DFT results

rhombohedral TiNb5N6 (R32) was studied in SevenNet-l3i5 (machine-learned potential), where its elastic tensor component C44 equals 151.4 GPa, its Poisson's ratio νH in the Hill approximation equals 0.258, its polycrystalline longitudinal sound velocity equals 8.274 km s⁻¹, its speed of sound (shear waves, polycrystal) equals 4.722 km s⁻¹ and its Debye temperature from elastic constants equals 703.7 K.
Within r²SCAN, trigonal CaMg2Bi2 (P-3m1) (ε_biax = +1.5% in the (0001) plane) is found to have a strain along the (0001) plane normal of -0.869 %.
monoclinic Ta2W2Nb (C2/m) was studied in PET-MAD-S 1.6 (machine-learned potential), where its average volume per atom equals 17.1 Å^3/atom.
hexagonal MoN (P6_3/mmc) (under 3 GPa) was studied in HSE06, where its DOS near EF (about ±0.2 eV) equals 0.273 states/eV per atom.
Within PBEsol, tetragonal CdGeSe2 (P4/mmm) (remark: without LO-TO splitting) is found to have a maximum zone-center phonon frequency (no LO-TO splitting) of 157 cm-1.
hexagonal KBC (P6_3/mmc) was studied in vdW-DF3-opt1, where its E_form equals 0.10 eV atom⁻¹.
Within HSE06, Mo7Ir (Pm-3) (on the lattice of Ta7Ir) is found to have a calculated band-gap energy of 0.00 eV.
W2Cr3Mo (Amm2) was studied in revTPSS, where its DOS near EF (about ±0.4 eV) equals 0.703 states/eV per atom.
YSc3Pd4 (P4/mmm) was studied in r²SCAN, where its DOS near EF (about ±0.2 eV) equals 0.609 states/eV per atom.
wurtzite CdS (ε_biax = +0.5% in the (11-20) plane) was studied in LDA, where its average volume per atom equals 24.2 Å^3/atom. Experimentally, unstrained CdS (P63mc) has a volume of 25.12 Å³/atom (diffraction).
K3OBr (Pm-3m) was studied in WC, where its calculated band-gap energy equals 0.99 eV.
rhombohedral LaAlO3 (R-3c) was studied in HSE06, where its calculated band-gap energy equals 5.31 eV. Experiment gives LaAlO3 (R-3c) a band gap of 5.6 eV (perovskite).
orthorhombic WMo3Te8 (Imm2) (ε_biax = -1.5% in the (010) plane) was studied in evGW@r²SCAN, where its calculated minimum direct band gap equals 1.228 eV.
tetragonal MgCdGe2P4 (I-4) was studied in HSE06 (remark: doubtful: it includes the strain energy of another functional's geometry), where its energy of mixing ΔE_mix (reference states: MgGeP2 and CdGeP2, both in space group I-42d) equals -2.584 meV per atom.
Within r²SCAN, orthorhombic SrZnO2 (Cmcm) (fixed BaZnO2 cell) is found to have a calculated band-gap energy of 2.15 eV. As measured, SrZnO2 (Pnma) has a band gap of 3.95 eV (nanostructure, optical absorption edge).
monoclinic InGaSSe2 (Cc) was studied in r²SCAN+D4, where its direction-averaged optical dielectric constant equals 5.005 and its directionally averaged long-wavelength refractive index equals 2.237.
Within r²SCAN, tetragonal Ta2Nb2Fe (I4/mmm) is found to have a DOS near EF (about ±0.4 eV) of 0.839 states/eV per atom, a spin polarisation in the vicinity of the Fermi level of 1.45 % and a maximum atom-resolved spin moment of 1.720 Bohr magnetons.
orthorhombic Mg2Zn2STe3 (Pmm2) (ε_[100] = +3%, uniaxial) was studied in r²SCAN, where its lowest zone-center optical phonon frequency (negative if imaginary) equals 49.84 cm-1, its direction-averaged optical dielectric constant equals 5.991 and its directionally averaged long-wavelength refractive index equals 2.448.
Within PET-OMat-S (machine-learned potential), hexagonal Ta4Ru3 (P6/mmm) is found to have an average volume per atom of 16.6 Å^3/atom.
Within optB88-vdW, ZrIrCu (Cmcm) is found to have a DOS near EF (about ±0.2 eV) of 0.549 states/eV per atom.
Within PBEsol, Li4Be4AsP3 (Imm2) is found to have an orientationally averaged effective hole mass (harmonic average) of 0.422 m₀, a polycrystalline shear modulus in the Voigt-Reuss-Hill approximation of 43.93 GPa, a VRH Young's modulus of 104.5 GPa, a Poisson's ratio νH in the Hill approximation of 0.190 and a polycrystalline longitudinal sound velocity of 7.070 km s⁻¹.
orthorhombic AlB2N3 (Imm2) (biaxially strained by +2% in the (010) plane, cell otherwise fixed) was studied in r²SCAN, where its calculated minimum direct band gap equals 4.054 eV.
Within r²SCAN+rVV10, Nb3CoMo4 (P4/mmm) is found to have a DOS near EF (about ±0.2 eV) of 0.584 states/eV per atom, a spin polarisation in the vicinity of the Fermi level of 12.78 % and a maximum atom-resolved spin moment of 1.822 Bohr magnetons.
Within PET-MAD-S 1.6+D3(BJ) (machine-learned potential), orthorhombic CsH2I (Pmmn) is found to have an average volume per atom of 30.5 Å^3/atom.
Al2Sn2Si2O11 (P-1) was studied in rVV10, where its mass per unit volume equals 3.551 g/cc, its average nearest-neighbor distance equals 1.718 Å, its a equals 5.362 Å, its b lattice parameter equals 5.471 Å, its unit cell dimension c equals 9.520 Å and its average distance d_avg from Si to the 4 nearest atoms equals 1.649 Å.
Sn2PbSi5 (P-42m) was studied in HISS (remark: without LO-TO splitting), where its maximum zone-center phonon frequency (no LO-TO splitting) equals 451 cm-1.
Within PET-OMat-S (machine-learned potential), rhombohedral Al3B4N7 (R3m) is found to have a polycrystalline shear modulus in the Voigt-Reuss-Hill approximation of 165.9 GPa, a VRH Young's modulus of 409.5 GPa, an elastic tensor component C11 of 465.9 GPa, an elastic tensor component C12 of 161.8 GPa, an elastic tensor component C13 of 90.76 GPa and an elastic tensor component C33 of 707.6 GPa.
tetragonal PdAu3 (I4/mmm) was studied in HSE06, where its average volume per atom equals 16.9 Å^3/atom.
Within r²SCAN, cubic Ca3MgN (Pm-3m) is found to have a mass per unit volume of 2.107 g/cc, an average nearest-neighbor distance of 2.707 Å, an a of 4.999 Å and an average distance from the Ca site to its 2 nearest neighbors of 2.500 Å.
Sr2AlTaO6 (C2/m) was studied in r²SCAN (remark: doubtful), where its orientationally averaged effective hole mass (harmonic average) equals 1.139 m₀.
rhombohedral Sr2CuO2Cl (R-3m) was studied in PBEsol (remark: without LO-TO splitting), where its maximum zone-center phonon frequency (no LO-TO splitting) equals 651 cm-1.
Within HSE06, hexagonal Ta5As2P3 (P-6m2) is found to have an average volume per atom of 16.2 Å^3/atom.